DFT results

## GdPt2Si2 (100) surface (P4/nmm), 4.2 Å thick film
HSE06 results
electron work function: 4.28 eV

## Pd2AuCu2, (001) film, about 9 Å thick ({110} on the underlying tetragonal axes), with Ni for the outermost Pd
PBEsol results
theoretical band-gap energy: 0.00 eV

## TaSSe, ultrathin sheet
PBEsol results
remark: doubtful
electron work function: 5.74 eV

## Y3NiZn2Al3 (P-62m)
HSE06 results
DOS within ~0.4 eV of EF: 0.477 states/eV per atom

## Sc4AgCu2Ga (10-10) surface (R-3m), 6.7 Å thick film
HSE06 results
DOS within ~0.2 eV of EF: 0.629 states/eV per atom

## CsTlO2 (C2/m)
r2SCAN results
remark: doubtful
directional harmonic mean hole mass ⟨1/mh*⟩⁻¹: 1.554 m₀

## Ti2CoNi2Si4 (11-20) surface (P3m1), 7.7 Å thick film
PBEsol results
DOS within ~0.2 eV of EF: 0.624 states/eV per atom

## Ca3Zn2Ga9 (C2/m), Ta dopant on a Ca site (12-fold site), 1 of 6 replaced
r2SCAN+SOC results
DOS within ~0.4 eV of EF: 0.301 states/eV per atom

## LaRhZn11 (P-1), neutral H interstitial, 26-atom cell
HSEsol results
DOS within ~0.4 eV of EF: 0.271 states/eV per atom

## yttrium sulfide (Y2S3) (Pnma)
MACE-MPA-0 (machine-learned potential) results
V/N: 21.9 A^3/atom
experiment: Y2S3 (P21/m): volume 23.57 Å³/atom (293 K, diffraction)

## UMoC2 (001) surface (Pnma), 11.0 Å thick film
rVV10 results
DOS within ~0.2 eV of EF: 1.226 states/eV per atom

## ScPt2Si2 (P4/nmm), Zr dopant on a Sc site, 1 of 8 replaced
PBEsol results
DOS within ~0.4 eV of EF: 0.406 states/eV per atom

## LaPt3Al2 (P6/mmm), Sn dopant on an Al site, 1 of 12 replaced
r2SCAN+SOC results
remark: doubtful: it includes the strain energy of another functional's geometry
energy of substitution: 1.53 eV

## KNaGdTaO5 (P4/nmm), Cl dopant on an O site (6-fold site), 1 of 20 replaced
vdW-DF2 results
total magnetization of the cell: 29 μ_B
maximum local spin moment: 6.758 μ_B

## Ta2Nb2CN3 (11-20) surface (P-3m1), 6.1 Å thick film
PET-OMAD-S (machine-learned potential) results
surface energy: 2.46 J m-2

## Fe4ZnGa (100) surface (C2/m), 14.0 Å thick film
r2SCAN results
surface energy: 2.33 J m-2

## PbSnMgSe3 (C2)
PBEsol results
remark: doubtful: the gap is so narrow that the bands may be inverted
conduction-band effective mass: 0.18 m₀

## SrPtSb (11-20) surface (P-6m2), 6.8 Å thick film
r2SCAN results
electron work function: 3.78 eV

## ordered HfS0.25Se1.75 (P3m1), neutral Se monovacancy (site 4 of 7), 36-atom supercell, elemental reference states
PET-OMat-S+D3(BJ) (machine-learned potential) results
formation enthalpy: 3.39 eV

## NiVO4 (C2/m), (110) surface, 10.5 Å film
PBEsol+DMFT results
maximum long-time d-shell magnetic moment in the paramagnetic phase: 1.531 μ_B
highest instantaneous on-site magnetic moment of the d electrons: 1.692 μ_B

## CaZnSe2 (Cmmm)
r2SCAN results
directional harmonic mean hole mass ⟨1/mh*⟩⁻¹: 1.052 m₀

## CsH2I (Pmmn), S dopant on an I site, 1 of 8 replaced
PBEsol+D3(BJ) results
total magnetization of the cell: 1 μ_B
maximum local spin moment: 0.495 μ_B

## Nb2Sn3S7Se3 (Cm), ultrathin sheet, layer number N = 1
rVV10 results
cleavage energy Ecl: 0.35 J m-2

## Ni4Au3 (100) surface (I4/mmm), 5.5 Å thick film
PBEsol results
average nearest-neighbour interatomic distance: 2.458 angstrom
film thickness (nucleus to nucleus): 4.794 angstrom
minimum atomic pair distance r_min: 2.333 angstrom